Simulation summary

Q: What does HSE06 give for CaLaRu2Sn2 in P4mm?
A: The average volume per atom is 24.4 Å³/atom.

Task: estimate the LDA result for HfZr3Cu2 in P4mm.
Answer: average volume per atom 17.9 Å³/atom

Q: What does PET-OMat-S (machine-learned potential) give for NbNi5 in F-43m (at 6 GPa)?
A: The average volume per atom is 11.6 Å³/atom.

Task: estimate the HSE06 result for SnB2TiO6 in R-3.
Answer: average volume per atom 11.2 Å³/atom

Task: estimate the PET-OMat-S (machine-learned potential) result for Zn3Mg in P6_3/mmc.
Answer: average volume per atom 16.2 Å³/atom

Task: estimate the r2SCAN+SOC result for MgPd2In3 in P6/mmm.
Answer: average volume per atom 21.2 Å³/atom

Task: estimate the mBEEF result for InGaAl2N4 in I-42m (under biaxial strain of -1.2% in the (001) plane).
Answer: average volume per atom 11.6 Å³/atom

Task: estimate the r2SCAN result for cubic CaSiO3 perovskite in Pm-3m (+1% uniaxial strain along [001]).
Answer: average volume per atom 9.1 Å³/atom
When unstrained CaSiO3 (P-1) is measured, the volume is 13.23 Å³/atom (diffraction).

Task: estimate the rev-vdW-DF2 result for AgCNS in R3m.
Answer: average volume per atom 22.6 Å³/atom
Experiment gives AgCNS (C2/c) a volume of 17.71 Å³/atom (diffraction).

Q: What does HSE06+D3 give for ScSeCl in Pmmn?
A: The average volume per atom is 25.4 Å³/atom.

Task: estimate the PET-OMat-S (machine-learned potential) result for BaSr3Mg2As4 in Cm (under uniaxial strain of +1.5% in the [001] direction).
Answer: average volume per atom 30.6 Å³/atom

Q: What does PBEsol give for RuGa2 in Fddd (at a pressure of 3 GPa)?
A: The average volume per atom is 13.6 Å³/atom.